Ag2HgSI2 (Cmc21): theory against experiment

### Volume
| source | value | notes |
|---|---|---|
| experiment | 30.60 Å³/atom | diffraction |
| HSE06+D3 | 29.87 Å³/atom | calculated |
| PET-OMAD-S (machine-learned potential) | 30.2 Å³/atom | calculated |
| PET-OMat-S (machine-learned potential) | 32.93 Å³/atom | calculated |
| DFT (r2SCAN) | 31.74 Å³/atom | calculated |
| rev-vdW-DF2 | 31.2 Å³/atom | calculated |
| DFT-PBEsol | 30.09 Å³/atom | calculated |
| r2SCAN+rVV10 | 30.65 Å³/atom | calculated |
| hybrid DFT (HSE06) | 32.55 Å³/atom | calculated |
| DFT-PBE | 32.86 Å³/atom | calculated |
| r2SCAN+D4 | 31.05 Å³/atom | calculated |